With PBE, we obtain for the (11-20) surface of PbSbAsO6 (P312, #149) (5.2 Å film) an E_vac − E_CBM of 4.0 eV.
Calculations on CaMg2I6 (C2/m) with PBE+D3 yield a calculated minimum vertical band gap of 3.462 eV.
With SevenNet-0 (machine-learned potential), we obtain for the magnesium cadmium zinc oxide Mg2CdZn3O6 (R3, #146) a shear modulus (VRH average) of 37.66 GPa, a VRH Young's modulus of 102.2 GPa, a highest phonon frequency at q = 0 for the cell used in the calculation of 556.4 cm^-1, an energy of mixing ΔE_mix (reference states: MgZnO2 and CdZnO2, both in space group P3m1) of -3.345 meV atom⁻¹, a Poisson's ratio ν_H in the Hill approximation of 0.356 and a longitudinal sound speed in the polycrystalline material of 5.918 km s⁻¹.
With vdW-DF-cx, we obtain for the (010) surface of calcium zinc fluoride CaZnF4 (Cmmm, #65) (7.1 Å film) an ionisation energy of 8.2 eV.
With PET-OMAD-S (machine-learned potential), we obtain for ordered Sn0.25Si0.25Ge0.5 (Cm, #8) a formation energy of 0.1 eV per atom.
With PBEsol, we obtain for the (010) surface of ordered Ge0.5Si0.5O2 (Cmmm, #65) (15.3 Å film) a calculated VBM–CBM gap of 2.2 eV.
Calculations on a (110)-cut slab of iron rhodium (about 8 Å thick, with Ti for the outermost Fe) with PBEsol yield an E_vac − E_F of 4.6 eV.
With PBEsol, we obtain for a two-dimensional structure of Bi3Sb3Se3TeS5 (remark: doubtful: the cell and its end members may not have kept one structure) a mixing energy relative to isostructural BiSbSeTe2 and BiSbSeS2 sheets of -1.634 meV atom⁻¹.
With LDA, we obtain for Mg at the Zn position in zincite (zinc monoxide) (5.56% Mg) a calculated maximum gap around the Fermi energy of 0.845 eV and a calculated electronic gap between occupied and empty levels of 0.845 eV. In the lab, undoped ZnO (wurtzite, P63mc) shows a band gap of 3.37 eV.
Calculations on Hf at the Ta position in chromium(III) tantalate (Cmmm, #65) (1 in 4) with PW91 (remark: doubtful: it includes the strain energy of another functional's geometry) yield a substitutional energy of -1.2 eV.
Calculations on the (10-10) surface of wurtzite GeC (P63mc) (8.4 Å film, hydrogen-capped) with PBEsol yield a film thickness t between the outermost non-hydrogen atom centers of 6.497 Å and a minimum pair distance r_min (H atoms omitted) of 1.968 Å.
With PBEsol, we obtain for a neutral Ca-on-Ni antisite in CaNi2P2 (I4/mmm) (25-atom cell, from the pure elements) a ΔE_f of 2.6 eV.
Calculations on a two-dimensional structure of ordered Hf0.5Zr0.5Se2 (C2/m, #12) (1 layer) with PBE+D3(BJ) yield a calculated VBM–CBM gap of 0.4 eV.
Calculations on wurtzite CdS (P63mc) with r2SCAN+D4 yield an average volume per atom of 25 Å3/atom. As measured, CdS (P63mc) has a volume of 25.12 Å³/atom (diffraction).
With rSCAN, we obtain for a (001)-cut slab of Fe-Co compound FeCo3 (about 8 Å thick ({111} on the underlying cubic axes), with Mn for the outermost Fe) an E_vac − E_F of 5.0 eV.
Calculations on the iron nickel phosphide FeNiP4 (P2/m, #10) with LDA yield a DOS near E_F (about ±0.2 eV) of 0.197 states/eV per atom, a spin polarization near the Fermi level of 19.16 % and a highest spin moment of any atom of 0.626 μ_B.
With LDA, we obtain for the Y-Nb-Sn compound YNb6Sn6 (P6/mmm, #191) a DOS near E_F (about ±0.4 eV) of 0.438 states/eV per atom.
Calculations on a neutral Si vacancy (next to 4 Ge) in ordered Ge0.375Si0.625 (Amm2, #38) (32-atom cell, Ge-rich) with r2SCAN (remark: doubtful) yield a ΔE_f of 2.9 eV.
Calculations on GeSi3C3Sn (R3m, #160) with r2SCAN yield a DOS near E_F (about ±0.2 eV) of 0.115 states/eV per atom.
Calculations on the (010) surface of platinum palladium nickel silicide PtPd3Ni2Si3 (Amm2, #38) (21.1 Å film) with MACE-MPA-0 (machine-learned potential) yield a surface energy of 1.7 J/m^2.
Calculations on In3Ga2PAs4 (Imm2, #44) with PET-OMAD-S (machine-learned potential) yield a lowest zone-center optical phonon frequency (negative if imaginary) of 43.00 cm^-1.
With HSE06@PBE, we obtain for the (010) surface of ordered Ga0.5Al0.5As (Cm, #8) (4.0 Å film) an ionisation energy of 5.8 eV.
Calculations on C at the N position (site 4 of 4) in alpha-trisilicon tetranitride (P31c, #159) (1 in 16) with MS2 yield a net spin magnetic moment per cell of 1 μ_B and a highest spin moment of any atom of 0.368 μ_B.
With r2SCAN+D3(BJ), we obtain for a neutral native Mg interstitial in Mg2SnSiN4 (Pc, #7) (32-atom cell, from the pure elements) (remark: doubtful: it includes the strain energy of another functional's geometry) a ΔE_f of 3.2 eV.
Calculations on the (110) surface of CsCl-type AlRu (4.2 Å film) with BLYP (remark: doubtful: it includes the strain energy of another functional's geometry) yield a surface energy of 1.6 J/m^2.
Calculations on the yttrium ruthenium silicide YRu2Si2 (I4/mmm, #139) with SevenNet-l3i5 (machine-learned potential) yield a formation energy of -0.9 eV per atom.
With LDA, we obtain for the (111) surface of Y-Sn compound YSn3 (Pm-3m, #221) (5.3 Å film) an E_vac − E_F of 4.1 eV.
With PBEsol, we obtain for Ag substituting for Mn in MnS (R-3m) (1 in 14) a net spin magnetic moment per cell of 4.001 μ_B and a highest spin moment of any atom of 4.036 μ_B.
With r2SCAN, we obtain for C substituting for N (next to 2 Ta and 4 W) in TaW2MoN4 (Amm2) (8.33% C) an a-axis length of 2.868 Å, a b-axis length of 5.777 Å, a c-axis length of 10.02 Å, an avg. dopant–NN distance (6 neighbors) of 2.201 Å and a volume change per atom of 0.118 %.
Calculations on Fe at the Pt position in barium platinum silicide BaPtSi3 (I4mm, #107) (1 in 5) with r2SCAN yield a DOS near E_F (about ±0.4 eV) of 0.330 states/eV per atom.
Calculations on A15 Cr3Ir with PBEsol (remark: doubtful) yield a DOS near E_F (about ±0.4 eV) of 1.440 states/eV per atom.
With PET-OMat-S+D3(BJ) (machine-learned potential), we obtain for In3AlGa2N6 (P31m) an average volume per atom of 13 Å3/atom.